formula  symmetry  case  lab value  theory  remark  volume [A^3/atom]
Hf3Pd4Si4  Immm  -  -  r²SCAN+rVV10  -  15.7
tetragonal YSc2InN  P4/mmm, no. 123  +3% biaxial strain in the (100) plane  -  OFR2  -  19.8
trigonal PdNi3Au3In3  P3m1, no. 156  -2.4% biaxial strain in the (0001) plane  -  SOGGA11  -  17.6
cubic perovskite CsPbBr3  -  -  volume = 40.45 Å³/atom (diffraction)  PBEsol  -  40.4
rhombohedral Bi2Se3  R-3m, no. 166  at 2 GPa  Bi2Se3 (R-3m) at ambient pressure: volume = 28.38 Å³/atom (diffraction)  PET-MAD-S 1.6 (machine-learned potential)  -  26.5
zincblende GaSb  F-43m, no. 216  -  -  PBEsol  -  28.5
orthorhombic CsKS  Pnma, no. 62  -  -  SCAN  -  34.8
ScSeCl  Pmmn  -  -  LDA  -  23.0
monoclinic BaTa2Sb2O11  Cm, no. 8  -  -  PBEsol  -  16.4
UIrPb2  Immm  -  -  r2SCAN  doubtful: it relaxed to a cell whose proportions differ from the given one's by over 8%  25.7
tetragonal HgInGa4Te8  P-42m, no. 111  -  -  BEEF-vdW  -  34.8
Ti4InC2O  P-6m2  -  -  HSE06  -  12.3
monoclinic Mg4S2I3Br  Cm, no. 8  -  -  r²SCAN+D3(BJ)  -  25.8
trigonal NbMoSiC3  P3m1, no. 156  -  -  r2SCAN  -  12.5
tetragonal HfZr2Ag  P4/mmm, no. 123  -1% biaxial strain in the (110) plane  -  PBEsol  -  20.5
cubic ZrAl6  Fm-3m, no. 225  -  -  LDA  -  18.0
trigonal Hf2TiS2Se4  P-3m1, no. 164  -  -  r²SCAN+rVV10  -  23.2
LaPtPdIn  P63mc  -  -  PBEsol  -  21.3
tetragonal Ru2CoPt4Ag  P4/mmm, no. 123  -  -  HISS  doubtful  15.2
triclinic Mg2SiGeO6  P1, no. 1  +0.75% uniaxial strain along [001]  -  rigid-ion Morse (force field)  doubtful: it relaxed to a cell whose proportions differ from the given one's by over 8%  10.5
monoclinic SrP  C2/m, no. 12  -  SrP (P-62m): volume = 28.14 Å³/atom (diffraction)  PBEsol  -  30.0
rhombohedral PdCu2Zn2  R-3m, no. 166  -  -  PBEsol+SOC  -  12.8
cubic MgFe3O4  Pm-3m, no. 221  spins parallel  -  SCAN+rVV10  -  9.5
rhombohedral HgZn4SSe4  R3m, no. 160  -  -  Stillinger-Weber (force field)  -  23.2